Simulation summary

At the rVV10 level, orthorhombic WMoTe4 (tungsten molybdenum telluride) (Pmmn, no. 59) shows a longest distance from Mo to its first shell of neighbours of 2.768 Å.
At the PBE+D3 level, tetragonal MgF2 (biaxially strained by -2.4% in the (001) plane) shows an energy relative to the unstrained cell of 7.325 meV/atom and a mean in-plane stress, positive in tension of -4.425 GPa.
At the r2SCAN+rVV10 level, orthorhombic Pb3ZrTi2O9 (lead zirconium titanium oxide) (Cmm2, no. 35) (shear strain of +2.25% between the [010] and [100] directions) (remark: doubtful) shows a mean electron effective mass of 1.20 m_e.
At the SevenNet-0+D3(BJ) (machine-learned potential) level, Ga6ScInN8 (R-3m) shows a shear modulus (Hill average) of 84.42 GPa, a Young's modulus (Hill average) of 222.7 GPa, an elastic constant C11 of 341.2 GPa, an elastic constant C12 of 145.9 GPa, an elastic constant C13 of 113.7 GPa and an elastic constant C33 of 419.5 GPa.
At the Stillinger-Weber (force field) level, 4H-ZnS shows an energy relative to the R3m (form 1) structure of 0.00 meV/atom.
According to SevenNet-l3i5 (machine-learned potential), monoclinic LaScNb2O8 (lanthanum scandium niobium oxide) (C2, no. 5) has a formation energy of -2.99 eV/atom.
According to LDA, MnNBr (P-6m2) (remark: not the ground state) has a largest spin moment on one atom of 4.151 μB.
According to PBE, trigonal In5GaN6 (indium gallium nitride) (P3m1, no. 156) (under uniaxial strain of -1% in the [0001] direction) has a lattice constant a of 3.533 Å, a lattice constant c of 16.99 Å, a density of 6.579 g/cm³, a mean distance to the nearest neighbour of 2.123 Å, a shortest distance from In to its first shell of neighbours of 2.158 Å and a longest distance from In to its first shell of neighbours of 2.198 Å.
At the WC level, rhombohedral InGa3P4 (indium gallium phosphide) (R3m, no. 160) shows a theoretical band gap of 0.77 eV.
At the PET-OMat-S (machine-learned potential) level, Ta2NbN3 (Pmc21) (+1% biaxial strain in the (100) plane) shows an energy relative to the unstrained cell of 4.412 meV/atom and a mean in-plane stress, positive in tension of 6.034 GPa.
At the PBE level, rutile SnO2 (P4_2/mnm, no. 136) (ε_biax = +2% in the (001) plane, all other strains zero) shows a mean distance to the nearest neighbour of 2.104 Å, a shortest distance from Sn to its first shell of neighbours of 2.104 Å and a longest distance from Sn to its first shell of neighbours of 2.144 Å.
According to HSEsol, a sheet of V2S3Se (biaxial strain ε_∥ = +2%) (remark: doubtful: this k-mesh is coarse for a metal) has an ionization energy of 6.50 eV.
At the PBE level, InAl2P3 (Pmm2) (-1.2% biaxial strain in the (010) plane) shows a lowest optical phonon at the zone centre (negative if imaginary) of 55.64 cm⁻¹, a mean electronic relative permittivity of 8.936 and a long-wavelength refractive index (mean over directions) of 2.989.
At the PET-OMat-S (machine-learned potential) level, orthorhombic Ni-Co-In compound Ni2CoIn3 (Cmmm, no. 65) shows a lowest optical phonon at the zone centre (negative if imaginary) of 73.72 cm⁻¹.
At the LDA level, a sheet of TlI (+0.5% biaxial strain in its plane) shows an ionization energy of 5.29 eV.
According to PBE, monoclinic Ni3PtGeSi3 (Pm, no. 6) (under uniaxial strain of -3% in the [001] direction) has a lattice constant a of 5.353 Å, a lattice constant b of 3.516 Å, a lattice constant c of 5.651 Å, a density of 8.245 g/cm³, a mean distance to the nearest neighbour of 2.334 Å and a shortest distance from Ge to its first shell of neighbours of 2.320 Å.
At the GFN1-xTB (tight binding) level, monoclinic Ge3Si5 (Cm, no. 8) (uniaxial [100] strain of +1.5%, laterally clamped) (remark: doubtful) shows a mean electron effective mass of 0.29 m_e.
At the SevenNet-l3i5 (machine-learned potential) level, rhombohedral Sn2Si3Ge5 (R3m, no. 160) shows a shear modulus (Hill average) of 27.26 GPa and a Young's modulus (Hill average) of 71.76 GPa.
When LaGaO3 (Pnma) is measured, the bulk modulus is 172 GPa (isothermal equation of state from diffraction to 2.2 GPa). According to PBEsol, orthorhombic LaGaO3 (lanthanum gallium oxide) (Imma, no. 74) has a bulk modulus of 179 GPa.
According to PET-OMat-S (machine-learned potential), tetragonal Bi2ScAlO6 (bismuth scandium aluminum oxide) (P4/mmm, no. 123) has a volume of 12.2 Å³/atom.
At the PBE level, rhombohedral Ag-Cu-Al compound Ag3Cu3Al2 (R-3m, no. 166) (remark: doubtful: it includes the strain energy of another functional's geometry) shows a formation energy of -0.04 eV/atom.
In the lab, SrTiO3 (Pm-3m) shows a formation enthalpy of -1672.4 kJ/mol, or -3.4666 eV/atom (298 K). At the MACE-MPA-0 (machine-learned potential) level, SrTiO3 (P4mm) shows a formation energy of -3.30 eV/atom.
At the EAM (force field) level, hexagonal Co-Ag-Pd compound Co2AgPd (P-6m2, no. 187) (under uniaxial strain of +0.8% in the [1-100] direction) shows an energy relative to the unstrained cell of 0.413 meV/atom and a uniaxial stress, positive in tension of 1.209 GPa.
According to PET-MAD-S 1.6 (machine-learned potential), trigonal BaCa2F6 (barium calcium fluoride) (P-3m1, no. 164) has a formation energy of -4.20 eV/atom.
At the PBEsol level, ZrTaCN (P3m1) (-1% biaxial strain in the (0001) plane) shows a density of states within about 0.2 eV of the Fermi level of 0.230 states/eV per atom and a mean Fermi velocity of 5.375 10⁵ m/s.
At the PBE level, tetragonal Zr-Pt-Zn compound Zr2PtZn (P4mm, no. 99) shows a volume of 18.9 Å³/atom.
According to PBE, trigonal HfGeSi2Te8 (P3m1, no. 156) has a volume of 67.3 Å³/atom.
At the LAK level, monoclinic Fe-Co-Pt-Ni compound Fe4Co2PtNi (C2/m, no. 12) shows a density of states within about 0.2 eV of the Fermi level of 0.843 states/eV per atom, a spin polarisation near the Fermi level of -70.04 % and a largest spin moment on one atom of 3.053 μB.
According to MACE-MPA-0 (machine-learned potential), orthorhombic Zn5S2SeTe2 (F222, no. 22) has an energy relative to the Imm2 order of 3.325 meV/atom.
According to SCAN, rhombohedral Al3Ba3SiGe2 (R32, no. 155) has a density of states within about 0.2 eV of the Fermi level of 0.504 states/eV per atom.
According to LDA, HP3-SiS2 (biaxially strained by -0.75% in the (001) plane) has an energy relative to the unstrained cell of 0.188 meV/atom and a mean in-plane stress, positive in tension of -0.142 GPa.
At the PBE level, tetragonal Hf2NbTiO8 (hafnium niobium titanium oxide) (P-4m2, no. 115) (remark: doubtful) shows a density of states within about 0.4 eV of the Fermi level of 0.307 states/eV per atom, a spin polarisation near the Fermi level of 36.03 % and a largest spin moment on one atom of 0.394 μB.